Calculated properties

Q: What does LDA give for trigonal Sn$_2$ZrS$_4$Te$_2$ (P$\bar{3}$m1)?
A: The D(E) averaged from about 0.2 eV below to about 0.2 eV above E$_F$ is 0.301 states/eV per atom.

Q: What does PBEsol give for CsRbMgI4 (cesium rubidium magnesium iodide) (#107)?
A: The cell volume per atom is 43.6 Å³/atom.

Task: estimate the rVV10 result for 1T-Gd$_2$CCl$_2$.
Answer: calculated bandgap 0.42 eV
Measurements on it find a band gap of 0.39 eV (layered trigonal MXene-type, powder, UV-vis-NIR diffuse reflectance).

Q: What does r2SCAN give for orthorhombic TlVF$_8$ (Amm2) (on the lattice of TlNbF8)?
A: The threshold energy for strong absorption (10 per micrometer) is 3.513 eV, the R(589 nm) is 10.44 %, the n at 589 nm is 1.955, the extinction coefficient at 589 nm is 0.000, the n at 193 nm is 1.513 and the extinction coefficient at 193 nm is 0.820.